With CHGNet 0.3.0 (machine-learned potential), we obtain for NaMnSb in P4/nmm a V/N of 24.2 Å³/atom.

With MACE-MPA-0 (machine-learned potential), we obtain for YScGa<sub>2</sub>O<sub>6</sub> in P2<sub>1</sub>/c a V/N of 12.2 Å³/atom.

Calculations on wurtzite SiGe (+1.2% isotropic strain within the (11-20) plane) with PET-OMAD-S (machine-learned potential) yield a V/N of 21.6 Å³/atom.

With GGA-PBEsol, we obtain for LiRhNiBi in F-43m a V/N of 14.9 Å³/atom.

Calculations on CeNi4Cd in F-43m (+0.75% uniaxial strain along [001]) with PET-OMat-S (machine-learned potential) yield a V/N of 14.7 Å³/atom. In experiments on unstrained CeNi4Cd (F-43m), the volume is 14.72 Å³/atom (diffraction).

With GGA-PBE, we obtain for YScV<sub>2</sub>O<sub>6</sub> in P-3m1 (FM) a V/N of 12.0 Å³/atom.

With PET-OMAD-S (machine-learned potential), we obtain for SnSi7 in P-43m (-1% biaxial strain in the (001) plane) a V/N of 21.3 Å³/atom.

Calculations on In<sub>2</sub>GaAlN<sub>4</sub> in Cm with GFN1-xTB (tight binding) yield a V/N of 14.8 Å³/atom.